DFT results

rhombohedral aluminum carbide (R-3m) (uniaxially strained by +0.8% along [0001]) was studied in PBEsol, where its theoretical smallest direct gap equals 1.956 eV.

ScCuAs2 (P4/nmm) was studied in LDA, where its density of states within about 0.2 eV of the Fermi level equals 0.281 states/eV per atom.

Within PET-OMat-S+D3(BJ) (machine-learned potential), ScYN2 (P-4m2) (remark: without LO-TO splitting) is found to have a highest zone-center phonon of 579 cm-1.

Within LDA, YKO2 (R-3m) is found to have a volume of 15.1 Å³/atom.

Within GW (G0W0 from PBE), orthorhombic iron diselenide (uniaxially strained by +2% along [001]) is found to have a theoretical band gap of 0.61 eV. Experimentally, unstrained FeSe2 (orthorhombic, Pnnm) has a band gap of 1.0 eV.

CaB6 (calcium hexaboride) (Pm-3m) was studied in PET-OMAD-S (machine-learned potential) (remark: without LO-TO splitting), where its highest zone-center phonon equals 1257 cm-1. As measured, it has a highest zone-centre phonon of 1279 cm⁻¹ (powder, Raman at ambient pressure).

Within r2SCAN, Au2InSb (P-6m2) is found to have a resistivity times mean free path, ρλ (in the basal plane) of 12.27 10⁻¹⁶ Ω m² and a resistivity times mean free path, ρλ (along c) of 15.67 10⁻¹⁶ Ω m².

Within PBEsol, wurtzite ZnS (P63mc) (+0.75% biaxial strain in the (0001) plane) is found to have a volume of 19.4 Å³/atom. When unstrained ZnS (P63mc) is measured, the volume is 19.81 Å³/atom (diffraction).

Within PBEsol, AlN (aluminum nitride) (external pressure of 4.5 GPa) is found to have an electron effective mass of 0.31 m_e.

Al2GaN3 (I4/mmm) (uniaxially strained by +2% along [100]) was studied in PBE (remark: doubtful), where its electron effective mass equals 0.35 m_e.

hexagonal magnesium diboride was studied in r2SCAN, where its resistivity at 300 K equals 6.6 μΩ cm. Measurements on it find a resistivity of 10 μΩ cm (AlB2 type, 300 K, clean sample).

Within GFN1-xTB (tight binding), BAs (boron arsenide) (Fmm2) is found to have a volume of 17.6 Å³/atom. In experiments on BAs (F-43m), the volume is 13.63 Å³/atom (diffraction).